MgPbSeS (#109), fixed MgCdSeS cell
functional: HSE06 hybrid DFT
theoretical Eg^dir: 0.917 eV

VRh3 (#221), uniaxially strained by +2.4% along [001], zero transverse strain
functional: HISS
lowest zone-centre optic mode frequency (negative when imaginary): 104.2 1/cm

ScPbIO6 (#149)
functional: MACE-MPA-0 (machine-learned potential)
isotropic shear modulus μ (Hill approximation): 37.84 GPa
Hill-averaged Young's modulus: 98.54 GPa
C11: 164.5 GPa
C12: 87.67 GPa
C13: 42.93 GPa
C33: 106.5 GPa

IrCo4 (#87)
functional: r2SCAN meta-GGA
remark: without LO-TO splitting
highest optical phonon frequency at Γ: 251 1/cm

W2NiAl3 (#166), uniaxial [0001] strain of -4.5%
functional: EAM (force field)
remark: doubtful: it relaxed to a cell whose proportions differ from the given one's by over 8%
strain energy: 17.89 meV/atom
stress along the uniaxial loading direction (positive for tension): -8.257 GPa

ordered Cd0.75Hg0.25Pt (#139)
functional: r2SCAN meta-GGA
remark: without LO-TO splitting
highest optical phonon frequency at Γ: 170 1/cm

orthorhombic ZnGeN2
functional: AM05
V/N: 11.3 Å3/atom
experiment: volume 11.40 Å³/atom (diffraction)

MgHfIrZn (#216)
functional: r2SCAN-L
DOS within ~0.2 eV of EF: 0.537 states/eV per atom
average electron speed at the Fermi level: 4.996 10⁵ m/s